- Ga2AlBi3 in P3m1, neutral bismuth antisite on the gallium site (Bi(Ga)) (site 2 of 2), calculated in a cell of 24 atoms: DFT (PBEsol) N(E) within ~0.4 eV of EF 0.187 states/eV per atom
- CSn7 in P-43m: DFT (PBEsol) N(E) within ~0.4 eV of EF 0.361 states/eV per atom
- HgZnTe2(11-20) surface in R3m, 11.3 Å slab: hybrid DFT (HSE06) calculated band gap 1.48 eV
- In3P2Sb in Imm2, (010) surface, 12.9 Å film: DFT (r2SCAN) CBM depth below vacuum 4.03 eV
- Au3Cu3Sn2 in Amm2, neutral vacancy on the tin sublattice (V(Sn)) (site 2 of 2), calculated in a cell of 32 atoms: DFT (r2SCAN) N(E) within ~0.4 eV of EF 0.285 states/eV per atom
- Ge3Si3N8 in Cc, neutral N vacancy (site 8 of 8), 28-atom cell, from the pure elements: DFT (PBE) formation energy E_f 4.14 eV
- YCo2Ge2 in I4/mmm, substitutional indium impurity at the germanium site (In(Ge)), 1/10 substitution: DFT (PBEsol) lattice parameter a 3.931 Å, c lattice constant 10.10 Å, mean distance between the dopant and its 5 nearest neighbours 2.503 Å, relative change in mean atomic volume 2.308 %
- c-boron nitride: DFT (PBEsol) lattice parameter a 3.607 Å, ρ_calc 3.511 g/cm³, average nearest-neighbor distance 1.562 Å, N–neighbour distance averaged over the 4 closest atoms 1.562 Å [measured: a = 3.616 Å (zincblende, X-ray powder diffraction), density 3.45 g/cm³ (zincblende, 298 K)]
- SnGeO4 in Cmmm, substitutional aluminum impurity at the germanium site (Al(Ge)), 1/4 substitution: HSEsol (remark: doubtful: the step to a band edge, which was taken from another method's bands, may not hold here) calculated highest occupied to lowest unoccupied eigenvalue gap 0.000 eV
- CdZnSeTe(11-20) surface in R3m, 8.8 Å slab: Stillinger-Weber (force field) specific surface energy 0.75 J m-2
- B2 MgAu in Pm-3m, (110) surface, 20.8 Å film: DFT (PBEsol) WF 4.18 eV
- In2B(0 0 1) surface in Pnnm, 5.7 Å slab: PBE+D4 (remark: doubtful: it includes the strain energy of another functional's geometry) specific surface energy 0.90 J m-2
- PtNiGeSi(0 1 0) surface in P21/m, 3.6 Å slab: DFT (PBEsol) N(E) within ~0.2 eV of EF 0.370 states/eV per atom
- In3Sn in Fm-3m: DFT (r2SCAN) ρ_calc 7.138 g/cm³, average nearest-neighbor distance 3.271 Å, lattice parameter a 7.553 Å, In–neighbour distance averaged over the 8 closest atoms 3.271 Å, Sn–neighbour distance averaged over the 8 closest atoms 3.271 Å
- SnSiGe2 in C2/m, (001) surface, 21.3 Å film, hydrogen-capped: DFT-LDA (remark: doubtful: it includes the strain energy of another functional's geometry) surface energy referenced to the bulk and molecular H2 0.420 J m-2
- dhcp Co in P63/mmc, (0001) surface, 9.9 Å film: DFT (PBE) N(E) within ~0.2 eV of EF 0.926 states/eV per atom, degree of spin polarisation around EF -65.91 %, highest spin magnetic moment among all atomic sites 1.718 Bohr magnetons
- Hf3ZrO8 in Pmm2, substitutional nitrogen impurity at the oxygen site (N(O)) (site 6 of 6), 1/16 substitution: DFT (PBEsol) (remark: doubtful: it includes the strain energy of another functional's geometry) ΔE_sub 5.28 eV
- Sr2TiSnO6 in P4/mmm: DFT (PBE) (remark: doubtful: it includes the strain energy of another functional's geometry) enthalpy of formation -2.67 eV/atom
- Zn4S3Se in P3m1, (11-20) surface, 9.6 Å film: DFT (PBEsol) ionization energy 5.93 eV
- ZrTi3Si4 in Pm, with -2.4% equibiaxial strain parallel to (100) in the ordered crystal's frame: DFT (PBE) lattice parameter a 5.168 Å, unit-cell edge length b 3.599 Å, c lattice constant 6.514 Å
- GeSiO4 in C2221: MACE-MPA-0 (machine-learned potential) average volume per atom 15.7 Å³/atom
- alpha-germanium(II) selenide in Pnma, two-dimensional structure, 2L: DFT-LDA CBM depth below vacuum 3.73 eV [measured: GeSe (Pnma): electron affinity 4.27 eV (ionisation energy less the band gap)]
- Pt3SSe5 in Cm, substitutional antimony impurity at the selenium site (Sb(Se)) (site 5 of 5), 1/15 substitution: DFT-LDA N(E) within ~0.4 eV of EF 0.265 states/eV per atom
- WSnO4 in Cmmm, (100) surface, 13.6 Å film: DFT (PBEsol) WF 6.15 eV
- Mn2Co21B6 in Fm-3m, neutral manganese antisite on the cobalt site (Mn(Co)) (14-fold site), calculated in a cell of 29 atoms: DFT (PBEsol) maximum host-atom displacement 0.042 Å
- skippenite (Bi2Se2Te), two-dimensional structure, 3L: PBE0@PBE calculated minimum direct energy gap 1.603 eV [measured: bulk Bi2Se2Te (alloy, R-3m): band gap 0.25 eV (ARPES at 10-80 K)]
- TiW3Te6S2, two-dimensional structure: WC calculated band gap 0.00 eV
- chromium(III) tantalate (CrTaO4) in I41md, (1 1 0) surface, 4.6 Å slab: DFT (r2SCAN) magnetization M 0.50 μ_B/atom
- rutile (titanium(IV) oxide), (1 0 0) surface, 6.9 Å slab: DFT (PBEsol) CBM depth below vacuum 5.67 eV [measured: TiO2 (rutile, P42/mnm): electron affinity 4 eV (single crystal, derived from Au barrier height, assuming effective mass 9 m0, Au Schottky barrier)]
- Cs4Ag2SbBi in Amm2: r2SCAN+rVV10 (remark: doubtful: it includes the strain energy of another functional's geometry) enthalpy of formation -0.45 eV/atom
- C15 ZrV2, substitutional tantalum impurity at the vanadium site (Ta(V)), x_Ta = 25%: DFT (PBE) (remark: doubtful) N(E) within ~0.4 eV of EF 1.798 states/eV per atom
- B2NAs in C2/m, with +3% equibiaxial strain parallel to (010) in the ordered crystal's frame: GFN1-xTB (tight binding) N(E) within ~0.4 eV of EF 0.114 states/eV per atom